Simulation summary

PBE predicts that SnScSe<sub>2</sub>I (space group I-4m2) (uniaxial [001] strain of +3%) (remark: without LO-TO splitting) has a highest-frequency Γ mode without LO–TO splitting of 242 cm^-1.
PBE+rVV10L predicts that WMo2VS8 (space group Imm2) (+2.25% shear strain between [001] and [010]) has a density of states N(E) averaged over approximately E<sub>F</sub> ± 0.4 eV of 0.233 states/eV per atom.
PBEsol predicts that Hf<sub>2</sub>AgScO<sub>6</sub> (space group I-42m) has a calculated minimum direct energy gap of 2.083 eV.
PBE predicts that TlKI<sub>2</sub> (space group P-3m1) has a Debye temperature from elastic constants of 101.3 K.
LDA gives niobium phosphide (NbP) (space group Fm-3m) a volume per atom of 15.5 Å^3/atom.
TASK gives CdZnSe2 (space group P-4m2) (on the lattice of CdZnS2) a calculated energy gap of 2.54 eV. When unstrained CdZnSe2 (alloy, F-43m) is measured, the band gap is 2.1 eV (experimental value quoted from Adachi's 2009 compilation).
HSE06 gives TiZrSrBaO<sub>6</sub> (space group P4<sub>2</sub>/m) a calculated energy gap of 4.00 eV.
PBEsol gives CrNaSe<sub>2</sub> (space group R-3m) ([0001], [1-100] shear strain component = +1.5%) an average nearest-neighbor distance ⟨d<sub>NN</sub>⟩ of 2.624 Å, a shortest Na nearest-neighbour distance of 2.921 Å and a distance from sodium to the furthest atom in its first coordination sphere of 2.970 Å.
r2SCAN predicts that VNb<sub>4</sub>Se<sub>8</sub> (space group P6<sub>3</sub>/mmc) has a lattice parameter a of 6.974 Å, a lattice parameter c of 12.82 Å, a ρ<sub>calc</sub> of 6.484 g/cc, an average nearest-neighbor distance ⟨d<sub>NN</sub>⟩ of 2.565 Å, a shortest Se nearest-neighbour distance of 2.554 Å and a distance from selenium to the furthest atom in its first coordination sphere of 2.632 Å. In experiments on it, c = 12.66 Å (Co1/4NbSe2 type, powder).
PBEsol predicts that WPtCu<sub>2</sub>O<sub>6</sub> (space group R-3) (remark: doubtful: the gap is so narrow that the bands may be crossed or inverted) has a calculated minimum direct energy gap of 0.243 eV.
r2SCAN+D3(BJ) predicts that MgZn2O3 (space group P63mc) (remark: doubtful: it includes the strain energy of another functional's geometry) has a formation energy of -2.09 eV atom⁻¹.
PBEsol predicts that CdHgTe2 (space group P-4m2) (+2% uniaxial strain along [100], other dimensions held) has a lowest zone-center optical phonon frequency (negative if imaginary) of 25.35 cm^-1.
PBE gives CuTi (space group R-3m) a density of states N(E) averaged over approximately E<sub>F</sub> ± 0.2 eV of 1.213 states/eV per atom and a Fermi velocity averaged over the Fermi surface of 3.230 10⁵ m/s.
PBE gives Sc2BC2 (space group I4/mmm) a volume per atom of 11.9 Å^3/atom.
rSCAN predicts that Lu2Si2O7 (space group Fd-3m) (remark: doubtful: it includes the strain energy of another functional's geometry) has a formation energy of -3.42 eV atom⁻¹.
PBEsol predicts that NaS (space group Fm-3m) has a formation energy of -0.29 eV atom⁻¹. As measured, Na2S2 (P-62m) has a formation enthalpy of -397 kJ/mol (298 K).